First-principles data

1. MgBe2N2 (P-3m1), -1% uniaxial strain along [0001]: PBEsol strain energy 1.067 meV per atom, uniaxial stress (tension positive) -4.031 GPa
2. rock-salt LaS (Fm-3m): r2SCAN (remark: without LO-TO splitting) highest-frequency Γ mode without LO–TO splitting 258 cm-1
3. CaBe2P2 (P-3m1, no. 164): r2SCAN cell volume per atom 16 A^3/atom
4. PtS (P42/mmc, no. 131), pressurized to 16 GPa: r2SCAN cell volume per atom 17 A^3/atom [expt.: PtS (P42/mmc) at ambient pressure: volume 18.36 Å³/atom (diffraction)]
5. TaMo2CN2 (P3m1, no. 156): r2SCAN phonon contribution to the basal-plane electrical resistivity at 300 K 30.75 uOhm cm, phonon-limited resistivity along the c axis at 300 K 42.12 uOhm cm, electron-phonon coupling parameter 0.639, 300 K electron mean free path 5.243 nm
6. K2S (Fm-3m): GW (G₀W₀@PBE) theoretical direct gap Eg,dir 4.427 eV
7. BaSi (Cmcm, no. 63), cell parameters taken from SrSi: r2SCAN free-carrier plasma energy averaged over all directions 1.632 eV, ρ0λ averaged over transport directions 104.3 10⁻¹⁶ Ω m²
8. β-cristobalite SiO2 (I-42d, no. 122): LDA theoretical band gap 6.6 eV [expt.: SiO2 (amorphous): band gap 8.9 eV (approximate)]
9. CdCl2-type CdBr2, pressurized to 4 GPa: PBE+D3(BJ) frequency of the lowest Γ-point optical mode (negative values denote imaginary frequencies) 91.91 cm-1, average lattice thermal conductivity at 300 K 2.792 W m⁻¹ K⁻¹, phonon thermal conductivity κph in the plane normal to c at 300 K 3.007 W m⁻¹ K⁻¹, lattice thermal conductivity κL along c at 300 K 2.362 W m⁻¹ K⁻¹, lattice thermal conductivity (κxx + κyy + κzz)/3 at 300 K with one isotope per element 2.807 W m⁻¹ K⁻¹
10. SnSi3 (P3m1): PET-OMAD-S (machine-learned potential) frequency of the lowest Γ-point optical mode (negative values denote imaginary frequencies) 38.88 cm-1
11. rocksalt MgS (Fm-3m, no. 225), pressurized to 10 GPa: PBEsol B0 118 GPa [expt.: MgS (Fm-3m) at ambient pressure: bulk modulus 78.9 GPa]
12. B3 BeS, uniaxially strained by +0.8% along [111]: PBEsol (remark: without LO-TO splitting) highest-frequency Γ mode without LO–TO splitting 576 cm-1
13. wurtzite AlN (P63mc, no. 186), pressurized to 20 GPa: HSE06@PBE theoretical band gap 6.3 eV [expt.: AlN (wurtzite, P63mc) at ambient pressure: band gap 6.2 eV (300 K, direct)]
14. α-CsCl, pressurized to 4.5 GPa: HSE06 theoretical direct gap Eg,dir 6.308 eV [expt.: CsCl (Pm-3m) at ambient pressure: band gap 8.3 eV]
15. B2NP (I-42d, no. 122), under biaxial strain of +0.5% in the (110) plane: GFN1-xTB (tight binding) strain energy 0.800 meV per atom, average in-plane stress (σxx + σyy)/2 (tensile > 0) 2.924 GPa
16. perovskite KMgF3 (Pm-3m, no. 221), under biaxial strain of +1.6% in the (001) plane: HSE06 theoretical band gap 9.3 eV
17. antifluorite Rb2S (Fm-3m), at 6 GPa: LDA static dielectric constant ε0 5
18. IrS2 (P42/mnm, no. 136): SevenNet-0 (machine-learned potential) cell volume per atom 18 A^3/atom [expt.: IrS2 (Pnma): volume 16.54 Å³/atom (diffraction)]
19. AgCuAl (P3m1): SevenNet-0 (machine-learned potential) cell volume per atom 15 A^3/atom
20. α-WC: PBEsol phonon contribution to the basal-plane electrical resistivity at 300 K 11.08 uOhm cm, phonon-limited resistivity along the c axis at 300 K 11.22 uOhm cm, electron-phonon coupling parameter 0.155, 300 K electron mean free path 25.12 nm [expt.: resistivity 19.2 μΩ cm (printed as conductivity)]
21. c-BAs, under biaxial strain of -2.4% in the (111) plane: PBE+D2 cell volume per atom 13 A^3/atom [expt.: unstrained BAs (F-43m): volume 13.63 Å³/atom (diffraction)]
22. Sc2InAlN4 (Cmmm, no. 65): r2SCAN orientationally averaged effective hole mass (harmonic average) 0.348 mₑ
23. ScBr3 (Pm-3m): MS2 (remark: doubtful) orientationally averaged effective hole mass (harmonic average) 1.356 mₑ
24. hexagonal close-packed Y, pressurized to 2 GPa: PBEsol B0 47 GPa [expt.: Y (P63/mmc) at ambient pressure: bulk modulus 41 GPa (298 K)]